We ran HSE06 on Li7TaO6 (R3) (+2.25% shear strain between [0001] and [11-20]) and found that its theoretical band gap is 6.11 eV. We ran PBEsol+DMFT on W₂Ru₇Co₃ (Pm, no. 6) and found that its theoretical band gap is 0.00 eV. When BaYO₆I (P312, no. 149) is calculated with LC-ωPBE, the theoretical band gap is 9.53 eV. When NaCaLuF₆ (P3, no. 143) is calculated with HSE06, the theoretical band gap is 9.61 eV. When NbCo (Pmma, no. 51) is calculated with HISS, the theoretical band gap is 0.00 eV. We ran HLE17 on Ti₂Mn₂VFeAl₂ (P-4m2, no. 115) (remark: doubtful) and found that its theoretical band gap is 0.00 eV. When Bi₂TeO₆ (Cmce, no. 64) (-1% biaxial strain in the (100) plane) is calculated with r2SCAN, the theoretical band gap is 2.04 eV. We ran HSE06 on Sc₂SeTe₂ (R-3m, no. 166) (+1.6% biaxial strain in the (0001) plane) and found that its theoretical band gap is 0.99 eV. When K₂MnFCl₄ (P4/mmm, no. 123) is calculated with LDA, the theoretical band gap is 0.00 eV. We ran HSE06 on Cd₆S₂SeTe₃ (Cm, no. 8) (-1% biaxial strain in the (001) plane) and found that its theoretical band gap is 1.24 eV. When Na₂Cd₂GeSn (P-6m2, no. 187) (on the lattice of Na2Zn2GeSn) is calculated with r2SCAN+SOC, the theoretical band gap is 0.00 eV. We ran r2SCAN on TaPt₂Pd (Pmmn, no. 59) (+1.6% biaxial strain in the (001) plane) and found that its theoretical band gap is 0.00 eV. We ran PBEsol on Na2TaBiS6 (R-3) and found that its theoretical band gap is 0.00 eV. When ZrNi2In3 (P6/mmm) is calculated with HSE06, the theoretical band gap is 0.00 eV. When MgNa2SnSe4 (I-4) is calculated with HSE06 (remark: doubtful: it relaxed to a cell whose proportions differ from the given one's by over 8%), the theoretical band gap is 2.77 eV. When WMoS4 (Cmm2) is calculated with rev-vdW-DF2, the theoretical band gap is 0.91 eV. Experimentally, WMoS4 (alloy, P63/mmc) has a band gap of 1.4 eV (photoluminescence at ambient conditions).